First-principles data

When Pb2Fe2OS2F2 (space group No. 139) (at 6 GPa) is calculated with hybrid DFT (HSE06), the largest local spin magnetic moment μ_spin is 3.457 μB.

When wolframite-type NiMoO4 (-2% biaxial strain in the (010) plane) is calculated with HSE12s (remark: not the ground state), the largest local spin magnetic moment μ_spin is 1.792 μB, the E_strain is 8.118 meV/atom and the average in-plane stress (σ_xx + σ_yy)/2 (tensile > 0) is -6.314 GPa. Experiment gives unstrained NiMoO4 (C2/m) an ordered moment of 1.45 μB (for Ni, 1.5 K, neutron powder diffraction).